DFT results

r²SCAN run on rhombohedral Na1 Se2 V1 in R-3m finished: F_vib(50 K) = 28 meV per atom, F_vib(100 K) = 24 meV per atom, F_vib(200 K) = 4 meV per atom, F_vib(298 K) = -27 meV per atom, F_vib(600 K) = -166 meV per atom, F_vib(1000 K) = -410 meV per atom
HSE06 with spin–orbit coupling run on YScF6 in Fm-3m, electrons finished: Seebeck coefficient S at T = 900 K and doping concentration 1e+18 cm⁻³ = -845 μV/K, Seebeck coefficient S at T = 900 K and doping concentration 1e+19 cm⁻³ = -647 μV/K, Seebeck coefficient S at T = 900 K and doping concentration 1e+20 cm⁻³ = -448 μV/K, Seebeck coefficient S at T = 900 K and doping concentration 1e+21 cm⁻³ = -250 μV/K
r2SCAN+rVV10 run on monoclinic CH3KO4S in P2_1/c finished: root-mean-square displacement of K along one axis at 298 K = 0.145 Å, root-mean-square displacement of H along one axis at 298 K = 0.270 Å, root-mean-square displacement of C along one axis at 298 K = 0.180 Å, root-mean-square displacement of O along one axis at 298 K = 0.158 Å, root-mean-square displacement of S along one axis at 298 K = 0.125 Å
r2SCAN+rVV10 run on orthorhombic Al4 S7 Zn1 in Pmn2_1 finished: phonon cutoff frequency = 554 cm⁻¹, highest Γ-point LO phonon wavenumber = 554 cm⁻¹, mean vibrational frequency = 273 cm⁻¹, Debye temperature θD from the average phonon frequency = 523 K, width of the largest phonon bandgap = 17 cm⁻¹, ZPE = 50.7 meV per atom
r²SCAN run on orthorhombic molybdenum mononitride (MoN) in Pnma finished: mean atomic volume = 10.1 Å3/atom; vs measured: MoN (P63mc): volume 10.01 Å³/atom (diffraction)
r2SCAN+rVV10 run on monoclinic Ge1 Ni1 Se3 in C2/m, for T = 300 K finished: intragrain lattice thermal conductivity along a for a grain size of 100 nm = 0.65 W m⁻¹ K⁻¹, κL ∥ b (within one 100 nm grain) = 15 W m⁻¹ K⁻¹, c-axis lattice thermal conductivity of a single 100 nm grain = 0.69 W m⁻¹ K⁻¹
r²SCAN run on tetragonal Ca1 Co2 Si2 in I4/mmm finished: average on-site force constant of Ca = 104 N/m, average on-site force constant of Co = 218 N/m, average on-site force constant of Si = 195 N/m
r²SCAN run on AgMg2GaS4 in I-42m finished: max. longitudinal piezo coefficient e = 0.29 C/m2, effective d33 along the optimum direction = 4.8 pC/N, max. shear d coefficient = 8.9 pC/N, magnitude of the hydrostatic piezoelectric strain constant = 0.0 pC/N, longitudinal g_max = 71.2 mV m/N, maximum k_t² = 1.2 %